Simulation summary

orthorhombic Mo2Re in Fmmm, -2% biaxial strain in the (001) plane by PBE -> density of states within about 0.2 eV of the Fermi energy 0.849 states/eV per atom, average band velocity magnitude at EF 6.813 10⁵ m/s
orthorhombic Lu2RhCoC2 in Pmmm, -1.5% biaxial strain in the (100) plane by PBE -> density of states within about 0.2 eV of the Fermi energy 0.517 states/eV per atom
WMoPtSi3 in Amm2 by TPSS -> density of states within about 0.2 eV of the Fermi energy 0.697 states/eV per atom
TiSSe, atomically thin sheet by r2SCAN -> density of states within about 0.2 eV of the Fermi energy 0.201 states/eV per atom
PtTe in R-3m, -1% biaxial strain in the (0001) plane by PBE+D3(BJ) -> density of states within about 0.2 eV of the Fermi energy 0.478 states/eV per atom, average band velocity magnitude at EF 8.335 10⁵ m/s, E(ε) − E(0) 2.149 meV atom⁻¹, average in-plane normal stress (+ tensile, − compressive) -1.435 GPa
rhombohedral MgLa2BiO6 in R-3, at 4 GPa by revPBE+D3(BJ) -> density of states within about 0.2 eV of the Fermi energy 0.438 states/eV per atom
trigonal LiMgGa2Ge2 in P3m1, +6.75% shear strain between [0001] and [1-100] by PBE -> density of states within about 0.2 eV of the Fermi energy 0.295 states/eV per atom
monoclinic Co2Al5 in C2/m by LDA -> density of states within about 0.2 eV of the Fermi energy 0.409 states/eV per atom
fluorite-type PtSn2 in Fm-3m by r2SCAN -> density of states within about 0.2 eV of the Fermi energy 0.314 states/eV per atom, average band velocity magnitude at EF 9.351 10⁵ m/s
trigonal Sc2BN3 in P-3m1 by LDA -> density of states within about 0.2 eV of the Fermi energy 0.016 states/eV per atom
B2 ZnAu in Pm-3m by PBEsol -> density of states within about 0.2 eV of the Fermi energy 0.232 states/eV per atom, directionally averaged bare plasma frequency 9.466 eV, bulk resistivity × MFP, directional mean 8.197 10⁻¹⁶ Ω m²
MgCuO2 in P-6m2, +2% biaxial strain in the (0001) plane, other dimensions held by PBEsol -> density of states within about 0.2 eV of the Fermi energy 0.461 states/eV per atom, average band velocity magnitude at EF 2.755 10⁵ m/s
SrAg4Sb2 in R-3m by PBE -> density of states within about 0.2 eV of the Fermi energy 0.145 states/eV per atom
WNb3 in Pmma, on the lattice of WMo3 by revPBE -> density of states within about 0.2 eV of the Fermi energy 0.893 states/eV per atom
body-centered cubic Ta by PBE -> density of states within about 0.2 eV of the Fermi energy 1.351 states/eV per atom, average band velocity magnitude at EF 5.885 10⁵ m/s
CuGaSi in P4/nmm, -4.5% biaxial strain in the (001) plane, other dimensions held by WC -> density of states within about 0.2 eV of the Fermi energy 0.252 states/eV per atom
Fe2OS in P-6m2, at 10 GPa by PBEsol -> density of states within about 0.2 eV of the Fermi energy 1.062 states/eV per atom, DOS spin polarization near EF -61.79 %, maximum spin magnetic moment on a single atom 1.335 μ_B
tetragonal CoZrP2 in P4/nmm by PBEsol -> density of states within about 0.2 eV of the Fermi energy 0.618 states/eV per atom
TiCoNiSi6 in P3m1, +1% uniaxial strain along [1-100] by r2SCAN (remark: doubtful: the average over energy may be far from the value at the Fermi level itself, and can even change the other way) -> density of states within about 0.2 eV of the Fermi energy 0.228 states/eV per atom
Heusler Ni2MnGe in Fm-3m by AM05 -> density of states within about 0.2 eV of the Fermi energy 0.675 states/eV per atom, average band velocity magnitude at EF 4.038 10⁵ m/s, DOS spin polarization near EF -23.22 %, maximum spin magnetic moment on a single atom 3.370 μ_B
cubic Ca3In in Fm-3m, -2% biaxial strain in the (001) plane by PBEsol -> density of states within about 0.2 eV of the Fermi energy 0.717 states/eV per atom, average band velocity magnitude at EF 3.879 10⁵ m/s, E(ε) − E(0) 2.380 meV atom⁻¹, average in-plane normal stress (+ tensile, − compressive) -0.557 GPa
In2AsN in P-4m2, -2% biaxial strain in the (001) plane by vdW-DF (remark: doubtful) -> density of states within about 0.2 eV of the Fermi energy 0.188 states/eV per atom
CsCl-type NiAl by PBE -> density of states within about 0.2 eV of the Fermi energy 0.428 states/eV per atom, average band velocity magnitude at EF 7.206 10⁵ m/s, GH 69.31 GPa, E_Hill 181.3 GPa, elastic stiffness constant C11 198.7 GPa, elastic stiffness constant C12 136.6 GPa [experimental value: shear modulus = 71.5 GPa (B2, 298 K), Young's modulus = 184 GPa (B2, 298 K), C11 = 211.5 GPa (single crystal), C12 = 143.2 GPa (single crystal)]
orthorhombic Hf2CSi in Pmmn, at 6 GPa by PBE -> density of states within about 0.2 eV of the Fermi energy 0.255 states/eV per atom